Q: What does LDA+U give for the point defect Ti(Ag) in AgAlS2 (No. 156) (1 out of 9)?
A: The cell spin magnetic moment is 2.927 Bohr magnetons and the largest single-site spin moment (m_max) is 1.574 Bohr magnetons.

Task: estimate the r2SCAN result for the neutral point defect Ga(N) in Ti4CuGaN2 (No. 187) (simulation box of 32 atoms).
Answer: average outward breathing displacement of the defect's nearest neighbours 0.221 Å and displacement d_max of the most displaced host atom 0.248 Å

Task: estimate the HISS result for the Co2Pt4Ni3 (001) surface (No. 12) (12.8-Å-thick slab).
Answer: net spin moment 1.05 μ_B/atom

Task: estimate the r2SCAN+SOC result for a neutral C interstitial in Hf4C3O (Cmmm) (32-atom cell, from the pure elements) (remark: doubtful: it includes the strain energy of another functional's geometry).
Answer: ΔE_f 3.70 eV

Q: What does PBEsol give for the point defect Fe(Mn) in BaMnRhP2 (No. 119) (1 out of 5)?
A: The substitutional energy is -0.13 eV.

Q: What does r2SCAN give for the Ag2CdSiS4 (100) surface (No. 121) (8.3-Å-thick slab)?
A: The ionization potential is 5.98 eV.

Task: estimate the r2SCAN result for the (110) surface of Y4Au3Zn (P4/mmm) (12.6 Å film).
Answer: work function 3.43 eV

Q: What does optPBE-vdW give for the Ti5Mo (001) surface (No. 2) (6.6-Å-thick slab)?
A: The calculated energy band gap is 0.00 eV.

Q: What does SCAN give for BaSrSn4O6 (No. 38)?
A: The atomic volume is 19.6 Å³ per atom.

Task: estimate the LDA result for the CaC2-type BaO2 (100) surface (20.8-Å-thick slab).
Answer: calculated energy band gap 1.57 eV

Task: estimate the PBEsol result for Ga substituting for Sn in Pt6PdSn (P4/mmm) (1 in 4).
Answer: DOS near E_F (about ±0.4 eV) 0.990 states/eV per atom

Q: What does HSE06 give for the point defect Sn(Ge) in B20 RuGe (doped with 6.25% tin)?
A: The calculated largest gap near E_F is 0.553 eV and the calculated HOMO-LUMO gap is 0.553 eV.
In the lab, undoped RuGe (B20 cubic, P213) shows a band gap of 0.15 eV (ceramic, electrical resistivity).

Task: estimate the SevenNet-l3i5 (machine-learned potential) result for the neutral point defect Fe(In) in Mn2FeInN (No. 123) (relative to the pure elements, supercell of 30 atoms) (remark: doubtful: it relaxed to a cell whose proportions differ from the given one's by over 8%).
Answer: ΔE_f 0.21 eV

Task: estimate the SCAN result for an atomically thin sheet of 2H-MoSSe (No. 186) (4 layers thick) (remark: doubtful).
Answer: work function 6.07 eV

Q: What does HSE06 give for Au3Ag8 (No. 12) (remark: doubtful: it includes the strain energy of another functional's geometry)?
A: The formation energy is -0.05 eV/atom.

Q: What does HISS give for the neutral point defect Te(Ta) (6-fold site) in TaWS3Te (No. 1) (simulation box of 24 atoms)?
A: The DOS near E_F (about ±0.4 eV) is 0.265 states/eV per atom.

Q: What does r2SCAN give for the Cd4ZnO5 (11-20) surface (No. 160) (7.0-Å-thick slab)?
A: The calculated minimum vertical band gap is 0.957 eV.
As measured, Cd0.8Zn0.2O (alloy, Fm-3m) has an optical gap of 2.52 eV (film, Optical gap).

Q: What does PBEsol give for the point defect Sn(Ga) in In2GaSb3 (No. 12) (1 out of 4) (remark: doubtful)?
A: The substitutional energy is -0.05 eV.

Q: What does PBEsol give for the point defect F(O) in MnPbTeO6 (No. 149) (doped with 5.56% fluorine) (remark: not the ground state)?
A: The cell spin magnetic moment is 10 Bohr magnetons and the largest single-site spin moment (m_max) is 3.240 Bohr magnetons.

Task: estimate the r2SCAN result for W4Te3Se9 (No. 1) (remark: doubtful: it includes the strain energy of another functional's geometry).
Answer: formation energy referenced to the Cmcm phases of WTe3 and WSe3 5.055 meV/atom

Q: What does PBEsol give for Nb2RuAl3 (No. 194)?
A: The arithmetic mean of the Voigt and Reuss shear moduli is 94.82 GPa, the modulus of elasticity (Hill average) is 241.5 GPa, the elastic modulus C11 is 294.2 GPa, the elastic modulus C12 is 99.96 GPa, the elastic modulus C13 is 133.2 GPa and the elastic modulus C33 is 280.1 GPa.

Q: What does HSE06 give for Zn3CdSSeTe2 (No. 38) (remark: doubtful: it includes the strain energy of another functional's geometry)?
A: The formation energy referenced to the Amm2 phases of Cd4SSeTe2 and Zn4SSeTe2 is 5.061 meV/atom.

Task: estimate the OFR2 result for the point defect As(Au) in β-Ti3Au (1 out of 8).
Answer: DOS near E_F (about ±0.4 eV) 1.023 states/eV per atom

Task: estimate the MACE-MPA-0 (machine-learned potential) result for La3Al3Ga2SnO14 (No. 150).
Answer: elastic modulus C44 45.07 GPa, highest Γ-point phonon frequency of the simulation cell 754.7 cm^-1, formation energy referenced to the P321 phases of La3Ga5SnO14 and La3Al5SnO14 6.508 meV/atom, ν_H 0.356, longitudinal acoustic velocity (polycrystalline average) 5.800 km s⁻¹ and transverse elastic wave velocity in the polycrystal 2.743 km s⁻¹

Task: estimate the PBEsol+DMFT result for Ca2FeRu3Si2P2 (No. 5).
Answer: largest paramagnetic-state d-shell local moment at long times 0.357 Bohr magnetons, maximum short-time (τ = 0) d-shell moment 1.706 Bohr magnetons and quasiparticle mass renormalisation 1.217

Task: estimate the r2SCAN result for the (11-20) surface of MgRh4Zn3 (R-3m) (8.5 Å film).
Answer: surface formation energy 1.83 J/m^2

Q: What does HISS give for the CoPS (010) surface (No. 31) (4.4-Å-thick slab)?
A: The calculated energy band gap is 0.59 eV.
Measurements on bulk CoPS (pyrite-type derivative, tetragonal) find a band gap of 0.4 eV (298 K).

Task: estimate the MACE-MPA-0 (machine-learned potential) result for TaMoAs4 (No. 10).
Answer: formation energy -0.36 eV/atom

Task: estimate the HSE06 result for the point defect Mn(Ti) (site 1 of 4) in Ti8CN4 (No. 115) (1 out of 16) (remark: doubtful: the cell isn't fully relaxed).
Answer: substitutional energy 2.33 eV

Q: What does r2SCAN+SOC give for a neutral Sr interstitial in SrCa2YPd (P4/mmm) (30-atom cell)?
A: The DOS near E_F (about ±0.4 eV) is 0.978 states/eV per atom.

Task: estimate the r2SCAN result for the neutral point defect Mg(Cd) in MgCdTe2 (No. 31) (simulation box of 32 atoms).
Answer: calculated largest gap near E_F 2.111 eV and calculated HOMO-LUMO gap 2.111 eV

Task: estimate the PET-MAD-S 1.6 (machine-learned potential) result for La8SiGeP4Se2 (No. 2).
Answer: formation energy -1.69 eV/atom